First-principles data

* HfZr3Ni2 [P4mm]: PBEsol density of states within about 0.2 eV of the Fermi energy 0.876 states/eV per atom, Voigt–Reuss–Hill shear modulus 49.46 GPa, Hill-averaged Young's modulus 132.2 GPa, elastic stiffness coefficient c11 217.6 GPa, elastic stiffness coefficient c12 85.93 GPa, elastic stiffness coefficient c13 106.9 GPa
* MoRh [Cmmm]: vdW-DF-cx density of states within about 0.2 eV of the Fermi energy 0.929 states/eV per atom, average band velocity magnitude at EF 3.477 10⁵ m/s
* Ru2CuAl3 [Cmmm]: r2SCAN density of states within about 0.2 eV of the Fermi energy 0.299 states/eV per atom, Drude ħω_p (rms average over x, y and z) 4.471 eV, ρ0λ averaged over transport directions 16.18 10⁻¹⁶ Ω m²
* Ti3S3Se2Te [R3], pressurized to 1 GPa: vdW-DF-C09 density of states within about 0.2 eV of the Fermi energy 0.341 states/eV per atom
* Ag3Al5 [Fmm2]: rVV10 (remark: doubtful) density of states within about 0.2 eV of the Fermi energy 0.356 states/eV per atom
* SrMgAg [P4/nmm]: PBEsol density of states within about 0.2 eV of the Fermi energy 0.657 states/eV per atom, Voigt–Reuss–Hill shear modulus 10.47 GPa, Hill-averaged Young's modulus 28.44 GPa, elastic stiffness coefficient c11 41.47 GPa, elastic stiffness coefficient c12 28.69 GPa, elastic stiffness coefficient c13 29.20 GPa
* Hf2Ti2Ru [R-3m]: LDA (VWN) density of states within about 0.2 eV of the Fermi energy 0.751 states/eV per atom
* Hf3C2N [I4/mmm]: r2SCAN-L density of states within about 0.2 eV of the Fermi energy 0.188 states/eV per atom
* AgMgSn [I4mm], on the lattice of AgInSn: PBEsol density of states within about 0.2 eV of the Fermi energy 0.395 states/eV per atom, Drude ħω_p (rms average over x, y and z) 7.813 eV, in-plane Drude plasma frequency 8.114 eV, Drude ħω_p (c-axis component) 7.171 eV, ρ0λ averaged over transport directions 9.644 10⁻¹⁶ Ω m², product of resistivity and electron mean free path in the ab plane 9.268 10⁻¹⁶ Ω m²
* L10 FePt, +2% [100] uniaxial strain: r2SCAN density of states within about 0.2 eV of the Fermi energy 0.646 states/eV per atom, average band velocity magnitude at EF 5.051 10⁵ m/s, spin polarisation in the vicinity of the Fermi level -59.76 %, largest on-site spin moment 3.317 μ_B, strain energy 5.105 meV per atom, uniaxial stress σ (positive in tension) 5.154 GPa [experiment: FePt (P4/mmm): ordered moment = 2.8 μB (for Fe, by neutron diffraction, on a bulk sample)]
* TaRuNiCu [Pmmm], -2.4% biaxial (001) strain at constant perpendicular cell length: LAK density of states within about 0.2 eV of the Fermi energy 0.182 states/eV per atom, average band velocity magnitude at EF 4.348 10⁵ m/s
* YCu2Al [R-3m]: PBEsol density of states within about 0.2 eV of the Fermi energy 0.403 states/eV per atom, average band velocity magnitude at EF 6.036 10⁵ m/s, Voigt–Reuss–Hill shear modulus 39.63 GPa, Hill-averaged Young's modulus 102.0 GPa, elastic stiffness coefficient c11 189.9 GPa, elastic stiffness coefficient c12 65.42 GPa
* HfCuSi2 [P4/nmm]: BLYP density of states within about 0.2 eV of the Fermi energy 0.407 states/eV per atom
* HfZnBi [I4/mmm], on the lattice of TiZnBi: optB88-vdW density of states within about 0.2 eV of the Fermi energy 0.428 states/eV per atom
* Au5Cu [P4/mmm]: HSE06 density of states within about 0.2 eV of the Fermi energy 0.248 states/eV per atom
* rock-salt ScN [Fm-3m], +1.5% biaxial strain in the (110) plane: optB88-vdW density of states within about 0.2 eV of the Fermi energy 0.018 states/eV per atom, strain energy 7.287 meV per atom, average in-plane normal stress (+ tensile, − compressive) 6.672 GPa